DFT results

With MACE-MPA-0 (machine-learned potential), we obtain for KBiZr2O6 [No. 12] ((010) in-plane biaxial strain of +1.5%) a V/N of 19 A^3/atom. With DFT-PBE, we obtain for Li2TaPO6 [No. 148] a V/N of 9 A^3/atom. Calculations on cubic titanium carbide with DFT-PBE yield a V/N of 10 A^3/atom. In experiments on it, the volume is 10.13 Å³/atom (diffraction). Calculations on ScIn2GaO6 [No. 146] with SevenNet-l3i5 (machine-learned potential) yield a V/N of 12 A^3/atom. With MACE-MPA-0 (machine-learned potential), we obtain for ordered Sc0.5In0.5N [No. 166] ((0001) in-plane biaxial strain of +2%) a V/N of 13 A^3/atom. Calculations on ordered GaP0.5As0.5 [No. 31] ((001) in-plane biaxial strain of +2%) with PBE+D3(BJ) yield a V/N of 22 A^3/atom. With PBE+D3(BJ), we obtain for WSSe [P-6m2] a V/N of 19 A^3/atom. With DFT-PBEsol, we obtain for ordered Mo0.5W0.5N [No. 25] a V/N of 10 A^3/atom. Calculations on WTiO4 [P21/c] (+1% uniaxial strain along [100]) with PET-OMat-S (machine-learned potential) yield a V/N of 12 A^3/atom. Calculations on TaTiC2 [No. 187] with DFT-r2SCAN yield a V/N of 12 A^3/atom. With PET-OMAD-S (machine-learned potential), we obtain for 24R-silicon carbide [No. 160] a V/N of 10 A^3/atom. In the lab, SiC (R3m) shows a volume of 10.37 Å³/atom (24-layer polytype, diffraction). With CHGNet 0.3.0 (machine-learned potential), we obtain for ordered Si0.5Ge0.5 [No. 11] ((001) in-plane biaxial strain of +1.2%) a V/N of 22 A^3/atom. Calculations on ordered Si0.5Sn0.5 [No. 221] with PET-OMAD-S (machine-learned potential) yield a V/N of 20 A^3/atom. With SevenNet-0 (machine-learned potential), we obtain for LaRhGe3 [No. 107] a V/N of 20 A^3/atom. Calculations on HfSn2GeO8 [No. 47] ((100) in-plane biaxial strain of -1.6%) with DFT-PBEsol yield a V/N of 11 A^3/atom. Calculations on hexagonal Li3P [P63/mmc] with DFT-PBEsol (remark: doubtful) yield a V/N of 14 A^3/atom. When it is measured, the volume is 14.63 Å³/atom (167 K, diffraction).